Within r2SCAN meta-GGA, cobalt gallium boride (Co2GaB) (P-3m1) is found to have a volume of 10 Å³ per atom.
foordite tin niobate was studied in HSE06 hybrid DFT, where its calculated least direct gap equals 2.63 eV.
Within r2SCAN meta-GGA, intermetallic FeGa2Sn (C2/m) is found to have a volume of 21 Å³ per atom.
CaSc2O4 (calcium scandate) (C2/m) was studied in r2SCAN meta-GGA, where its formation energy equals -3.6 eV per atom.
C23F12K2NPSi (P1) was studied in r2SCAN+rVV10, where its shear modulus equals 57 GPa and its Young's modulus equals 139 GPa.
strontium magnesium antimonide (SrMg2Sb2) (P-3m1) was studied in HSE06 hybrid DFT, where its calculated band gap equals 1.5 eV.
MgFe2O4 (I-43d) was studied in HSE06 hybrid DFT, where its calculated band gap equals 3.4 eV.
Within r2SCAN+rVV10, calcium actinium silver arsenide (CaAc2AgAs3) (R3m) is found to have a formation energy of -1.3 eV per atom.
magnesium ruthenium oxide (MgRuO4) (I4_1md) was studied in r2SCAN meta-GGA (remark: the magnetic order is undecided), where its magnetic moment equals 0.3 μB per atom.
barium cadmium selenide (BaCdSe2) (Pnma) was studied in r2SCAN+rVV10, where its volume equals 30 Å³ per atom.
Mn3O8Si (Pmc2_1) was studied in r2SCAN+U, where its gain of a spin spiral over the lowest collinear order equals 0.0 meV per magnetic atom, its share of a twist's cost that competing couplings take away equals 20 %, its angle from collinear of the spiral's nearest spins that turn equals 0.00 ° and its twist of the spin spiral equals 0 ° per nm.
Within r2SCAN meta-GGA, gold tin germanide (AuSn5Ge) (P1) (spin-restricted) is found to have a calculated band gap of 0.0 eV.
Within r2SCAN meta-GGA, the (103) surface of T′-La2CuO4 (I4/mmm) is found to have an ionization energy of 5.2 eV.
yttrium cobalt silicide (YCo4Si2) (P4_2/mnm) was studied in r2SCAN meta-GGA, where its formation energy equals -0.4 eV per atom.
Within r2SCAN meta-GGA, La2O3 (lanthanum(III) oxide) (R-3c) is found to have a shear modulus of 42 GPa and a Young's modulus of 110 GPa.
Within a search for hops corrected in HSE06 (with a learned potential, which alone relaxed some or all structures), Be4C2NSc (R3m) (ion: Be, by: vacancy, directions: 1) is found to have a migration barrier for Be by vacancies along the easiest path, by HSE06 of 0.76 eV.
Within r2SCAN meta-GGA, ScF3 (scandium trifluoride) (P-3m1) is found to have a volume of 12 Å³ per atom. In the lab, ScF3 (Pm-3m) shows a volume of 16.15 Å³/atom (300 K, diffraction).
ZrTiO4 (zirconium titanate) (Pca2_1) was studied in r2SCAN meta-GGA, where its shear modulus equals 78 GPa and its Young's modulus equals 205 GPa. In the lab, ZrTiO4 (alloy, Pbcn) shows a Young's modulus of 161 GPa (impulse excitation on ceramics of several porosities).
Within DFT (PBEsol), La2N7NiSr2Ta2 (Immm) is found to have a density of 7.41 g/cm³, an energy above competing phases of 59 meV/atom and a states at Fermi level of 0.15 per eV per atom.
Within HSE06 hybrid DFT, MgPbRb6S12Sc4 (P-1) is found to have a calculated band gap of 1.4 eV.
Within HSE06 hybrid DFT, K9Sr2Si3O12(NO3) (R3) is found to have a calculated least direct gap of 2.64 eV and a calculated band gap with spin-orbit coupling of 2.64 eV.
Within HSE06 hybrid DFT, Mo2O3 (molybdenum sesquioxide) (R-3c) is found to have a density of 7.78 g/cm³.
manganese vanadium oxide (Mn2V3O8) (P6_3) was studied in r2SCAN+U, where its magnetic moment equals 1.0 μB per atom.
PbF2 (Fm-3m) was studied in r2SCAN+rVV10, where its density equals 7.96 g/cm³ and its cohesive energy equals 4.20 eV/atom. In experiments on it, the density is 7.77 g/cm³ (β, fluorite). In experiments on PbF2 (phase not stated), the cohesive energy is 244.2 kcal/mol.